Computed values

Crystal	Symmetry	System	Functional	Remark	Result	experiment
TlSbO3	R-3	neutral native Sb interstitial, 30-atom host supercell, chemical potentials taken from the elemental phases	DFT-LDA	doubtful: it includes the strain energy of another functional's geometry	ΔEf 1.86 eV	-
MgHfPtPd	F-43m	(110) surface, 9.1 Å film	GGA-PBEsol	-	work function φ 4.13 eV	-
AgCu5	Cmmm	Pd substituting for Cu (site 2 of 3), 1 in 30	r²SCAN	-	length of lattice vector a 3.672 Å; unit-cell edge length b 11.01 Å; cell parameter along the c axis 3.725 Å; average distance from the dopant site to its 12 nearest neighbors 2.633 Å; relative change in mean atomic volume 0.907 %	-
HfTeH2(11-20) slab	R3m	slab thickness = 5.3 Å	DFT-LDA	-	ionization potential 5.09 eV	-
Mo2WTa3	P4/mmm	-	SOGGA	-	N(E) within ~0.2 eV of EF 0.724 states/eV per atom	-
Mo5W4	I4/mmm	substitutional Re on the W site, 1 out of 12	HSE	-	substitution energy 0.00 eV	-
Ir2RhPt12	I4/m	-	PET-OMat-S (machine-learned potential)	-	incompressibility 245 GPa	-
y-Y2Si2O7	-	substitutional B on the Si site (site 1 of 2), 1 out of 8	HSE	-	length of lattice vector a 5.059 Å; unit-cell edge length b 7.977 Å; cell parameter along the c axis 7.318 Å; average distance from the dopant site to its 4 nearest neighbors 1.470 Å; relative change in mean atomic volume -1.101 %	-
ScF3	R-3c	neutral H interstitial, 32 atoms per supercell	AM05	-	total spin magnetic moment of the cell 1 Bohr magnetons; max. atomic spin moment ms 0.370 Bohr magnetons	-
GeSbTe3	R3m	-	r²SCAN	doubtful: it includes the strain energy of another functional's geometry	E_form -0.05 eV per atom	-
SnCa2O4	Pbam	substitutional Y on the Sn site, 1 out of 4	r2SCAN+D3(BJ)	-	computed largest energy gap near the Fermi level 3.294 eV; computed electronic gap between occupied and empty levels 0.082 eV	undoped SnCa2O4 (Pbam): band gap = 5.05 eV
Y2Pd6Sb3	P31m	Ge substituting for Sb, 1 in 9	HSE	doubtful: it includes the strain energy of another functional's geometry	substitution energy -0.22 eV	-
ordered Hg0.625Zn0.375Te	P1	substitutional Al on the Zn site (site 2 of 3), 1 out of 6	DFT-LDA	doubtful: it includes the strain energy of another functional's geometry	substitution energy 0.54 eV	-
Al7Ga5	C2/m	-	vdW-DF-cx	doubtful: it includes the strain energy of another functional's geometry	E_form 0.03 eV per atom	-
Ta2YN4	Cmcm	neutral vacancy on the Y sublattice, 42-atom host supercell, chemical potentials taken from the elemental phases	r2SCAN+SOC	doubtful: it includes the strain energy of another functional's geometry	ΔEf 4.31 eV	-
Mg4La2PtPd	Amm2	(010) surface, 4.3 Å film	WC	-	work function φ 2.13 eV	-
Sn3AuNi(1 1 0) slab	P21/c	slab thickness = 9.2 Å	DFT-LDA	-	N(E) within ~0.2 eV of EF 0.387 states/eV per atom	-
Cu4PdU	F-43m	substitutional Ti on the U site, Ti doping level: 25%	r²SCAN	-	computed electronic gap between occupied and empty levels 0.000 eV	-
Zn6AgPd2(10-10) slab	P-62m	slab thickness = 12.8 Å	GGA-PBEsol	-	work function φ 4.68 eV	-
double perovskite WCaBa2O6	Fm-3m	-	HSE	-	computed Eg (direct) 4.366 eV	WCaBa2O6 (I4/m): band gap = 3.6 eV (powder, diffuse reflectance)
Sn2Si9C	P3m1	neutral vacancy on the Si sublattice (site 1 of 9), 36-atom host supercell, chemical potentials taken from the elemental phases	HSE	doubtful: it includes the strain energy of another functional's geometry	ΔEf 1.31 eV	-
CoZn5Hf6N2	Ima2	intermediate pair	r²SCAN	-	pair association energy (negative favors association) -0.115 eV	-
ordered YbNi2As0.5P1.5	Amm2	-	r²SCAN	-	computed bandgap energy 0.00 eV	-
ScHfCu	-	(100) film, about 8 Å thick, with Li for the outermost Cu	GGA-PBEsol	doubtful	magnetic moment per atom 0.09 Bohr magnetons per atom	-
Ga3ZnY4(1 0 0) slab	Imm2	slab thickness = 9.9 Å	r2SCAN+rVV10	-	work function φ 3.30 eV	-
Pd2PtFe9(0001) slab	P-3m1	slab thickness = 6.4 Å	GGA-PBEsol	-	mean NN distance 2.554 Å; slab thickness between the outermost nuclei 4.356 Å; smallest interatomic separation 2.536 Å	-
ordered Mg0.25Cd0.25Zn0.5O	P-42m	neutral vacancy on the Zn sublattice, 32 atoms per supercell	r²SCAN	-	total spin magnetic moment of the cell 2 Bohr magnetons; max. atomic spin moment ms 0.308 Bohr magnetons	-
MoVSn2S8	P3m1	-	mBEEF	-	N(E) within ~0.4 eV of EF 0.158 states/eV per atom; max. atomic spin moment ms 1.452 Bohr magnetons	-
ScLa2Ge2(1 0 0) slab	P4/mbm	slab thickness = 11.2 Å	r²SCAN	-	mean NN distance 2.861 Å; slab thickness between the outermost nuclei 10.20 Å; smallest interatomic separation 2.581 Å	-
LiMgInO3	Imm2	(010) surface, 6.4 Å film	MGGAC	-	computed bandgap energy 3.14 eV	-
Zr3Ba2O8	C2/m	-	HSE	-	computed bandgap energy 5.49 eV	-
stannite Cu2CdSiTe4	I-42m	Se substituting for Te, 1 in 16	HSE	-	computed largest energy gap near the Fermi level 1.244 eV; computed electronic gap between occupied and empty levels 1.244 eV	-